Computed values

Compound & Symmetry & Case & Functional & Remark & Result & expt. \\
\hline
O$_{7}$RuSr$_{3}$Zr & No. 107 & - & SevenNet-0 (machine-learned potential) & - & elastic modulus C$_{44}$ 49.99 GPa; Voigt-Reuss-Hill Poisson ratio ν$_{VRH}$ 0.296; longitudinal acoustic velocity (polycrystalline average) 6.159 km s⁻¹; transverse elastic wave velocity in the polycrystal 3.313 km s⁻¹; Θ$_{D}$ (elastic) 450.2 K & - \\
As$_{2}$FeNaNi & No. 119 & - & PET-OMat-S (machine-learned potential) & - & elastic modulus C$_{44}$ 12.35 GPa & - \\
GaN$_{2}$Y & No. 156 & - & MACE-MPA-0 (machine-learned potential) & - & elastic modulus C$_{44}$ 41.46 GPa; Voigt-Reuss-Hill Poisson ratio ν$_{VRH}$ 0.337; longitudinal acoustic velocity (polycrystalline average) 5.324 km s⁻¹; transverse elastic wave velocity in the polycrystal 2.643 km s⁻¹; Θ$_{D}$ (elastic) 355.4 K & - \\
Ga2TeSe & P-6m2 & - & PET-OMAD-S+D3(BJ) (machine-learned potential) & - & elastic modulus C$_{44}$ 12.96 GPa; Voigt-Reuss-Hill Poisson ratio ν$_{VRH}$ 0.265 & - \\
ScIrSi3 & I4mm & - & SevenNet-0 (machine-learned potential) & - & elastic modulus C$_{44}$ 20.65 GPa; Voigt-Reuss-Hill Poisson ratio ν$_{VRH}$ 0.418; longitudinal acoustic velocity (polycrystalline average) 4.908 km s⁻¹; transverse elastic wave velocity in the polycrystal 1.839 km s⁻¹; Θ$_{D}$ (elastic) 245.8 K & - \\
LuRu$_{3}$Si$_{2}$ & No. 191 & - & PBEsol & - & elastic modulus C$_{44}$ 112.7 GPa; Voigt-Reuss-Hill Poisson ratio ν$_{VRH}$ 0.312; longitudinal acoustic velocity (polycrystalline average) 5.796 km s⁻¹; transverse elastic wave velocity in the polycrystal 3.030 km s⁻¹; Θ$_{D}$ (elastic) 405.0 K & - \\
rock-salt hafnium(III) nitride & No. 225 & - & PBEsol & - & elastic modulus C$_{44}$ 122.0 GPa; Voigt-Reuss-Hill Poisson ratio ν$_{VRH}$ 0.259; longitudinal acoustic velocity (polycrystalline average) 6.055 km s⁻¹; transverse elastic wave velocity in the polycrystal 3.453 km s⁻¹; Θ$_{D}$ (elastic) 508.2 K & C44 150 GPa (295 K, neutron scattering), Poisson's ratio 0.28 (sound velocity), Debye temperature 291 K (NaCl type, 298 K, diffraction, X-ray Debye-Waller factors) \\
AlGa$_{2}$N$_{4}$Sc & No. 160 & - & PET-OMat-S (machine-learned potential) & - & elastic modulus C$_{44}$ 112.4 GPa; Voigt-Reuss-Hill Poisson ratio ν$_{VRH}$ 0.247; longitudinal acoustic velocity (polycrystalline average) 8.268 km s⁻¹; transverse elastic wave velocity in the polycrystal 4.789 km s⁻¹; Θ$_{D}$ (elastic) 737.5 K & - \\
elemental silicon-XII & - & - & GFN1-xTB (tight binding) & - & elastic modulus C$_{44}$ 45.84 GPa & - \\
As$_{2}$MgPb & No. 156 & - & PET-OMAD-S (machine-learned potential) & - & elastic modulus C$_{44}$ 13.13 GPa; Voigt-Reuss-Hill Poisson ratio ν$_{VRH}$ 0.333; longitudinal acoustic velocity (polycrystalline average) 3.288 km s⁻¹; transverse elastic wave velocity in the polycrystal 1.646 km s⁻¹; Θ$_{D}$ (elastic) 179.1 K & - \\
Ba$_{2}$O$_{9}$SrTi$_{3}$ & No. 164 & - & rigid-ion Morse (force field) & - & elastic modulus C$_{44}$ 76.99 GPa; Voigt-Reuss-Hill Poisson ratio ν$_{VRH}$ 0.270; longitudinal acoustic velocity (polycrystalline average) 7.045 km s⁻¹; transverse elastic wave velocity in the polycrystal 3.957 km s⁻¹; Θ$_{D}$ (elastic) 563.6 K & - \\
MoO$_{2}$Se & No. 123 & - & PET-OMat-S (machine-learned potential) & - & elastic modulus C$_{44}$ 40.42 GPa; Voigt-Reuss-Hill Poisson ratio ν$_{VRH}$ 0.252; longitudinal acoustic velocity (polycrystalline average) 6.790 km s⁻¹; transverse elastic wave velocity in the polycrystal 3.913 km s⁻¹; Θ$_{D}$ (elastic) 490.9 K & - \\
WSe$_{3}$ (tungsten triselenide) & No. 129 & - & PET-MAD-S 1.6 (machine-learned potential) & - & elastic modulus C$_{44}$ 6.55 GPa & - \\
β-Hg & I4/mmm & - & optB88-vdW & doubtful: it relaxed to a cell whose proportions differ from the given one's by over 8% & elastic modulus C$_{44}$ 5.70 GPa; Voigt-Reuss-Hill Poisson ratio ν$_{VRH}$ 0.396; longitudinal acoustic velocity (polycrystalline average) 1.261 km s⁻¹; transverse elastic wave velocity in the polycrystal 0.523 km s⁻¹; Θ$_{D}$ (elastic) 57.29 K & Debye temperature 93 K (β (tetragonal)); Hg (solid, R-3m): Poisson's ratio 0.364 (83 K), longitudinal speed of sound 1.7 km/s (solid, probably near melting point) \\
Cd$_{2}$S$_{6}$SeZn$_{5}$ & No. 160 & - & SevenNet-l3i5 (machine-learned potential) & - & elastic modulus C$_{44}$ 18.31 GPa & - \\
C$_{2}$SbV & No. 186 & - & PET-OMat-S (machine-learned potential) & - & elastic modulus C$_{44}$ 27.01 GPa; Voigt-Reuss-Hill Poisson ratio ν$_{VRH}$ 0.342; longitudinal acoustic velocity (polycrystalline average) 5.277 km s⁻¹; transverse elastic wave velocity in the polycrystal 2.588 km s⁻¹; Θ$_{D}$ (elastic) 356.4 K & - \\
Al$_{2}$GaN$_{4}$Sc & No. 123 & - & PET-OMat-S (machine-learned potential) & - & elastic modulus C$_{44}$ 203.5 GPa; Voigt-Reuss-Hill Poisson ratio ν$_{VRH}$ 0.206; longitudinal acoustic velocity (polycrystalline average) 9.365 km s⁻¹; transverse elastic wave velocity in the polycrystal 5.700 km s⁻¹; Θ$_{D}$ (elastic) 879.8 K & - \\
AlGa$_{2}$N$_{4}$Y & No. 111 & - & PET-OMat-S (machine-learned potential) & - & elastic modulus C$_{44}$ 72.10 GPa & - \\
Sc2GaN3 & P-3m1 & on the lattice of Sc2InN3 & SevenNet-l3i5 (machine-learned potential) & - & elastic modulus C$_{44}$ 44.46 GPa; Voigt-Reuss-Hill Poisson ratio ν$_{VRH}$ 0.368; longitudinal acoustic velocity (polycrystalline average) 6.461 km s⁻¹; transverse elastic wave velocity in the polycrystal 2.954 km s⁻¹; Θ$_{D}$ (elastic) 432.5 K & - \\
Ge2TeS & P4/mmm & - & rev-vdW-DF2 & - & elastic modulus C$_{44}$ 24.34 GPa; Voigt-Reuss-Hill Poisson ratio ν$_{VRH}$ 0.203; longitudinal acoustic velocity (polycrystalline average) 4.553 km s⁻¹; transverse elastic wave velocity in the polycrystal 2.778 km s⁻¹; Θ$_{D}$ (elastic) 314.9 K & - \\
Ge$_{3}$Sb$_{4}$ & No. 176 & - & PET-OMat-S (machine-learned potential) & - & elastic modulus C$_{44}$ 12.29 GPa & - \\
WV3C4 & P-3m1 & - & PET-MAD-S 1.6 (machine-learned potential) & - & elastic modulus C$_{44}$ 206.3 GPa & - \\
CuTi & No. 166 & - & EAM (force field) & doubtful: it relaxed to a cell whose proportions differ from the given one's by over 8% & elastic modulus C$_{44}$ 32.59 GPa; Voigt-Reuss-Hill Poisson ratio ν$_{VRH}$ 0.355; longitudinal acoustic velocity (polycrystalline average) 4.579 km s⁻¹; transverse elastic wave velocity in the polycrystal 2.171 km s⁻¹; Θ$_{D}$ (elastic) 294.7 K & Cu0.5Ti0.5 (alloy, amorphous): Debye temperature 326 K (calorimetric, melt-spun ribbon, from low-temperature T^3 term, pulse calorimetry); CuTi (amorphous): Poisson's ratio 0.36 (293 K) \\
CoNiPdPt & No. 99 & - & EAM (force field) & - & elastic modulus C$_{44}$ 90.33 GPa; Voigt-Reuss-Hill Poisson ratio ν$_{VRH}$ 0.360; longitudinal acoustic velocity (polycrystalline average) 4.523 km s⁻¹; transverse elastic wave velocity in the polycrystal 2.114 km s⁻¹; Θ$_{D}$ (elastic) 302.1 K & - \\
B1 germanium carbide & - & - & GFN1-xTB (tight binding) & - & elastic modulus C$_{44}$ 114.8 GPa; Voigt-Reuss-Hill Poisson ratio ν$_{VRH}$ 0.233; longitudinal acoustic velocity (polycrystalline average) 6.809 km s⁻¹; transverse elastic wave velocity in the polycrystal 4.017 km s⁻¹; Θ$_{D}$ (elastic) 602.5 K & - \\
Co$_{4}$Mn & No. 166 & - & MACE-MPA-0 (machine-learned potential) & - & elastic modulus C$_{44}$ 74.18 GPa; Voigt-Reuss-Hill Poisson ratio ν$_{VRH}$ 0.269; longitudinal acoustic velocity (polycrystalline average) 5.548 km s⁻¹; transverse elastic wave velocity in the polycrystal 3.119 km s⁻¹; Θ$_{D}$ (elastic) 466.9 K & - \\
CoCuNi$_{2}$ & No. 156 & - & EAM (force field) & - & elastic modulus C$_{44}$ 52.48 GPa; Voigt-Reuss-Hill Poisson ratio ν$_{VRH}$ 0.302; longitudinal acoustic velocity (polycrystalline average) 5.211 km s⁻¹; transverse elastic wave velocity in the polycrystal 2.775 km s⁻¹; Θ$_{D}$ (elastic) 411.9 K & - \\
Ba$_{2}$CuSe$_{6}$W & No. 87 & - & PET-OMat-S (machine-learned potential) & - & elastic modulus C$_{44}$ 4.62 GPa; Voigt-Reuss-Hill Poisson ratio ν$_{VRH}$ 0.379; longitudinal acoustic velocity (polycrystalline average) 3.137 km s⁻¹; transverse elastic wave velocity in the polycrystal 1.383 km s⁻¹; Θ$_{D}$ (elastic) 155.7 K & - \\
InGa2NAs2 & P3m1 & - & SevenNet-l3i5 (machine-learned potential) & - & elastic modulus C$_{44}$ 15.26 GPa; Voigt-Reuss-Hill Poisson ratio ν$_{VRH}$ 0.412; empirical-model Hv 1.793 GPa; longitudinal acoustic velocity (polycrystalline average) 3.794 km s⁻¹; transverse elastic wave velocity in the polycrystal 1.471 km s⁻¹; Θ$_{D}$ (elastic) 179.7 K & - \\
Al$_{2}$LaN$_{4}$Sc & No. 166 & - & PET-OMat-S (machine-learned potential) & - & elastic modulus C$_{44}$ 77.54 GPa & - \\
Co$_{2}$FeNi & No. 123 & - & LDA & - & elastic modulus C$_{44}$ 183.8 GPa; maximum local spin moment 2.310 Bohr magnetons; transverse elastic wave velocity in the polycrystal 3.494 km s⁻¹; Θ$_{D}$ (elastic) 535.6 K & - \\
Ge$_{4}$PbSi$_{3}$ & No. 156 & - & PET-MAD-S 1.6 (machine-learned potential) & - & elastic modulus C$_{44}$ 29.07 GPa & - \\